We ran PBEsol+DMFT at 600 K on Cl₆MoTi in P312, #149 (double counting: following, kelvin: 600) and found that its magnetic-ion share of the DOS at whichever edge of that gap has the smaller share is 77 %. We ran DFT-PBE on Ca2Zr5O12 in P-1 and found that its computed energy band gap is 3.90 eV. When CdNi2O3 in P-3m1 (start: HSE06) is calculated with spin-polarised G0W0 from HSE06, the separation between the conduction band edge and the lowest unoccupied d level in G₀W₀ starting from HSE06 is 1.88 eV. When AlK₂NaP₂ in Ibam, #72 is calculated with DFT-PBE, the net magnetization is 0.00 Bohr magnetons per atom. When BiO₈TaThTi in I4̄, #82 is calculated with DFT-HSE06, the computed lowest direct bandgap is 4.94 eV, the bandgap calculated with spin–orbit coupling (SOC) is 4.29 eV, the density ρ is 8.40 g/cm^3 and the energy above the convex hull of competing phases is 62 meV atom⁻¹. We ran DFT-PBE on LiBeH3 in Pnma and found that its net magnetization is 0.00 Bohr magnetons per atom. When Cs2AgNbSe4 in Fddd is calculated with r2SCAN+rVV10, the net magnetization is 0.00 Bohr magnetons per atom. When B₂Ir₃La in P6/mmm, #191 (compare: mixture) is calculated with DFT (LDA), the V0 (LDA) is 13.41 Å^3/atom and the formation energy in the local density approximation is -0.650 eV atom⁻¹. When it is measured, the volume is 13.82 Å³/atom (diffraction). We ran DFT-r2SCAN on YCo5 in Cmmm and found that its maximum on-site magnetic moment is 1.89 μ_B, its μ_0M_s is 1.12 T, its magnitude of the spin polarisation of the Fermi-level density of states is 65 % and its magnetic energy difference ΔE = E_other − EFM (lowest-energy other order) is 85 meV per magnetic atom. Measurements on YCo5 (CaCu5 type, P6/mmm) find an ordered moment of 1.72 μB (for Co, 3g site, neutron diffraction) and a saturation magnetisation of 1.06 T (298 K). When BrCl₄Li₅ in Cmc2₁, #36 is calculated with DFT-PBE, the density ρ is 1.95 g/cm^3, the energy above the convex hull of competing phases is 2 meV atom⁻¹ and the cohesion energy is 3.33 eV atom⁻¹. When AuLu₃O₆Rb₂ in R3̄m, #166 is calculated with DD-r2SCANH with spin-orbit coupling, the computed energy band gap is 4.29 eV. We ran DFT-r2SCAN on BiMnRaSb in I4/mmm, #139 and found that its average volume per atom is 33.9 Å^3/atom.